DFT results

Ni2TiSi (nickel titanium silicide) [P6_3/mmc, no. 194]; r²SCAN; shear modulus 105 GPa; Young's modulus 267 GPa
Ca2SnO4 (calcium tin oxide) [Pbam, no. 55]; GGA-PBEsol; bulk modulus 127 GPa; vs observed: bulk modulus = 125 GPa (orthorhombic Pb2PtO4-type, 300 K, high-pressure synchrotron powder XRD)
SrAg2Se2 [P-3m1]; r2SCAN+rVV10; volume 24.4 Å³ per atom
intermetallic FeCo2 [P-3m1, no. 164], (11-20) facet; r²SCAN; work function 4.88 eV
chalcopyrite CuGaTe2 [I-42d], temperature: 300, carriers: holes, doping: 19; r2SCAN's bands with HSE06's correction to the gap (with spin-orbit coupling); theoretical band gap with spin-orbit coupling 1.21 eV; vs observed: band gap = 1.24 eV (chalcopyrite)
Sc2Mg2Ni [I4/mmm]; r²SCAN; volume 20.1 Å³ per atom
LaRhSi3 [I4mm]; r²SCAN; elongation of the equilibrium shape 1.2; flatness of the equilibrium shape 1; share of the equilibrium shape on its main form of face 33 %; mean surface energy of the equilibrium shape 1.31 J/m²; formation energy of a 5 nm particle -0.679 eV per atom; sphericity of the equilibrium shape 0.95
Mn5Si3O12 [I41/a]; r2SCAN+U; volume 10.4 Å³ per atom; vs observed: Mn5Si3O12 (Ia-3d): volume = 10.40 Å³/atom (diffraction)
Cu2CdSnTe2S2 [Fmm2, no. 42]; r2SCAN+rVV10; magnetic moment 0.00 μB per atom
Nb3GaN (niobium gallium nitride) [Cmcm, no. 63]; r²SCAN; energy of the cheapest swap of two unlike atoms 4.34 eV
PtSbTe [P2_13, no. 198], (210) facet; r²SCAN; surface energy 0.50 J/m²
BiSbS3 [Pnma], start: r²SCAN; GW (G₀W₀@r2SCAN); theoretical band gap 1.64 eV